Computed values

rock-salt RbCl
functional: DFT-PBEsol
remark: without LO-TO splitting
top zone-centre optical mode: 114 1/cm
observed: RbCl (Fm-3m): highest zone-centre phonon = 118 cm⁻¹ (film, far-infrared transmission)

β-cristobalite SiO2 (I-42d)
functional: rSCAN
hole conductivity effective mass (directional harmonic mean): 3.372 m_0

alpha-Sn (Fd-3m), -2.4% uniaxial strain along [110], other dimensions held
functional: SCAN
density of states within about 0.2 eV of the Fermi energy: 0.073 states/eV per atom

ZnSe
functional: rSCAN
E_form: -0.85 eV per atom
observed: formation enthalpy = -163 kJ/mol (stilleite)

half-Heusler HfNiSn (F-43m), at 12 GPa
functional: DFT-PBEsol
unit-cell parameter a: 5.890 Å
D_calc: 11.57 g/cc
⟨d_NN⟩: 2.550 Å
shortest bond length from Hf to its first coordination sphere: 2.550 Å
maximum first-shell bond length around hafnium: 2.550 Å
volume change: -6.999 %
observed: HfNiSn (AgAsMg type, F-43m) at ambient pressure: density = 10.5 g/cm³ (powder, X-ray density); HfNiSn (F-43m) at ambient pressure: a = 6.084 Å (diffraction)

TiSiO4 (Cmmm)
functional: DFT-r2SCAN
incompressibility: 271 GPa

MgTe (F-43m)
functional: DFT-r2SCAN
calculated band gap: 3.12 eV
observed: band gap = 3.6 eV

B32 LiZn
functional: DFT-PBEsol
mean atomic volume: 13.9 Å^3/atom
observed: volume = 15.14 Å³/atom (diffraction)

GeSi3 (P-4m2)
functional: PET-OMAD-S (machine-learned potential)
G_VRH: 47.98 GPa
E_VRH: 120.5 GPa
C11: 154.5 GPa
C12: 33.88 GPa
C13: 59.10 GPa
C33: 128.1 GPa

BeZnS2 (P3m1)
functional: GW (G₀W₀@PBE)
calculated E_g (direct): 4.616 eV

anatase-type ZrO2
functional: DFT-PBEsol
unit-cell parameter a: 4.001 Å
c: 10.66 Å
D_calc: 4.796 g/cc
⟨d_NN⟩: 2.067 Å
average distance between Zr and its 6 nearest neighbours: 2.093 Å
observed: ZrO2 (monoclinic, P21/c): density = 5.89 g/cm³ (298 K)

TiSiC2 (P-4m2)
functional: GW (G₀W₀@PBE)
remark: doubtful: the step to a band edge, which was taken from another method's bands, may not hold here
calculated band gap: 1.10 eV

NiCuAl2 (P4/mmm)
functional: DFT-PBEsol
remark: without LO-TO splitting
top zone-centre optical mode: 356 1/cm

In2AlN3 (I-4m2), +3.6% uniaxial strain along [001]
functional: DFT-PBEsol
min. optical phonon freq. at Γ (imag. as negative): 98.41 1/cm
directionally averaged lattice thermal conductivity κ_L at room temperature: 69.06 W m⁻¹ K⁻¹
κ_lat ⊥ c at room temperature: 80.19 W m⁻¹ K⁻¹
mean κ_lat of the monoisotopic crystal at room temperature: 69.60 W m⁻¹ K⁻¹

rock-salt ScAs (Fm-3m)
functional: DFT-PBE
mean atomic volume: 20.7 Å^3/atom
observed: volume = 20.39 Å³/atom (diffraction)

SnO2 (P-3m1)
functional: DFT (LDA)
remark: doubtful
hole conductivity effective mass (directional harmonic mean): 2.982 m_0